Simulation summary

LaAu3Ga2 (C2/m) was studied in r2SCAN, where its mean atomic volume equals 20.7 A^3/atom.
In the lab, K2HoWO4(PO4) (Ibca) shows a volume of 15.83 Å³/atom (293 K, diffraction). K2HoWO4(PO4) (Ibca) was studied in r2SCAN, where its mean atomic volume equals 15.7 A^3/atom.